evGW0@r²SCAN run on Cs2NaGaCl6 (space group Fm-3m) finished: theoretical band-gap energy = 6.12 eV
DFT-LDA run on Rh3PtAl4 (space group Pmmm) finished: theoretical band-gap energy = 0.00 eV
MS0 run on hexagonal tungsten disilicide (remark: doubtful: the gap is so narrow that the bands may be crossed or inverted) finished: theoretical band-gap energy = 0.10 eV [experiment: WSi2 (hexagonal, P6222): band gap = 0.4 eV (film, thermal gap from intrinsic region above 800 K, metastable phase, sheet resistivity vs temperature)]
mBJ run on NaSrZnBi (space group F-43m), on the lattice of NaSrHgBi finished: theoretical band-gap energy = 0.50 eV
HSE run on Mo2BGa (space group P63/mmc) finished: theoretical band-gap energy = 0.00 eV
B3LYP run on Sn2Bi2Te5 (space group P-3m1) finished: theoretical band-gap energy = 1.17 eV
HSE run on CuTl2PSe2 (space group I-4m2) finished: theoretical band-gap energy = 0.00 eV
HSE06+D3(BJ) run on TiS2 (titanium(IV) sulfide) (space group R-3m), on the lattice of HfS2 finished: theoretical band-gap energy = 1.12 eV [experiment: TiS2 (P-3m1): band gap = 0.3 eV (give or take 0.1, an indirect gap, at an unstated temperature, by angle-resolved photoemission, on a nearly stoichiometric sample)]